Simulation summary

WGeSi (C2/m), (100) surface, 16.0 Å film; PBE; E$_{surf}$: 1.89 J m⁻²
tetragonal Al$_3$PAs$_2$(100) surface (I$\bar{4}$m2), 7.9 Å thick film; SevenNet-0 (machine-learned potential); E$_{surf}$: 0.65 J m⁻²
cubic CdF$_2$(111) surface, 9.5 Å thick film; PBEsol; calculated direct band gap: 3.252 eV [experiment: bulk CdF2 (Fm-3m): smallest direct gap 8.7 eV]
monoclinic GaCuSSe (Cc), I replacing S (I$_{\mathrm{S}}$), biaxial ε$_∥$ = +0.75% on (001) ≡ {001}_tet, doping level 1/8; PBE+D3(BJ) (remark: doubtful: it includes the strain energy of another functional's geometry); substitution energy: 1.88 eV